DFT-HSE06 predicts that Al₂S₂Se in #71 has a calculated direct band gap of 2.203 eV.

HSE12s predicts that K2NaOI in P4/mmm has a calculated direct band gap of 2.641 eV.

DFT-PBEsol gives Cs2Se in Fm-3m a calculated direct band gap of 2.493 eV.

DFT-r2SCAN gives Y₃Sc₂GaN₆ in #156 (on the lattice of Y3Sc2InN6) a calculated direct band gap of 1.387 eV.

DFT-r2SCAN predicts that BaMoO4 in I41/amd has a calculated direct band gap of 4.360 eV. Experimentally, BaMoO4 (scheelite, I41/a) has an optical gap of 4.3 eV (powder, solid-state synthesis at 900 C, crystallite size 154 nm, UV-Vis absorption).

DFT-HSE06 gives ordered Ga₀.₇₅Al₀.₂₅P₀.₅Sb₀.₅ in #35 a calculated direct band gap of 0.952 eV.

DFT-r2SCAN gives GaAl2N3 in P63mc (-1% biaxial strain in the (0001) plane) a calculated direct band gap of 3.790 eV. In experiments on GaAl2N3 (alloy, P63mc), the band gap is 4.87 eV (film, optical transmittance and reflectance).

DSH gives MgZn3Se4 in Pm (on the lattice of MgZn3S4) a calculated direct band gap of 3.998 eV.

GW (G0W0 from r2SCAN) predicts that ordered Ge₀.₅Si₂.₅N₄ in #216 (at 2 GPa) has a calculated direct band gap of 5.193 eV.

GW (G0W0 from HSE06) predicts that cubic diamond (carbon) (+3.38% shear strain between [001] and [110]) has a calculated direct band gap of 7.226 eV. In experiments on unstrained C (diamond, Fd-3m), the smallest direct gap is 7.3 eV (Γ25'v to Γ15c).

DFT-HSE06 predicts that indium(III) nitride (-4.5% biaxial strain in the (10-10) plane) has a calculated direct band gap of 0.719 eV. When unstrained InN (P63mc) is measured, the band gap is 0.7 eV (approximate).

PBEsol0 predicts that AgAlGeSe₄ in #82 has a calculated direct band gap of 3.053 eV.

r2SCAN+rVV10 predicts that CaHgBr₂ in #166 has a calculated direct band gap of 3.446 eV.

evGW@r2SCAN predicts that Ca₅MgSSe₅ in #8 has a calculated direct band gap of 4.860 eV.

rVV10 gives ScSiTe₃ in #162 a calculated direct band gap of 0.882 eV.

DFT-HSE06 predicts that AlGa₂NO₇ in #8 has a calculated direct band gap of 4.393 eV.